Within DFT (PBEsol), AgAlS2 (space group P3m1) (+1.5% shear strain between [1-100] and [0001]) (remark: doubtful) is found to have a harmonic average of the effective mass of holes over crystal directions of 0.688 m0.
Ca2ZrO4 (calcium zirconium oxide) (space group I4/mmm, No. 139) was studied in DFT (PBEsol), where its harmonic average of the effective mass of holes over crystal directions equals 1.365 m0.
Within r2SCAN meta-GGA, C2N2O (space group Pbca, No. 61) is found to have a harmonic average of the effective mass of holes over crystal directions of 2.384 m0.
Measurements on GeS (Pnma) find a hole mass of 2.44 m_e (orthorhombic layered, along c, 77 K, ARPES). Within HLE16, orthorhombic germanium monosulfide is found to have a harmonic average of the effective mass of holes over crystal directions of 1.260 m0 and a median photon energy of the optical transitions of 4.703 eV.
Within r²SCAN+rVV10, zirconia (space group Pnma, No. 62) (remark: doubtful) is found to have a harmonic average of the effective mass of holes over crystal directions of 3.493 m0.
IGZO (space group R3m, No. 160) (+4.5% [11-20]/[1-100] shear strain) was studied in r2SCAN meta-GGA (remark: doubtful), where its harmonic average of the effective mass of holes over crystal directions equals 1.234 m0.
MgPtO3 (space group P6322) was studied in HSE06 hybrid DFT (remark: doubtful), where its harmonic average of the effective mass of holes over crystal directions equals 2.596 m0.
C7H4BrNS (space group P21, No. 4) (under an applied pressure of 4.5 GPa) was studied in optB88-vdW, where its harmonic average of the effective mass of holes over crystal directions equals 2.027 m0.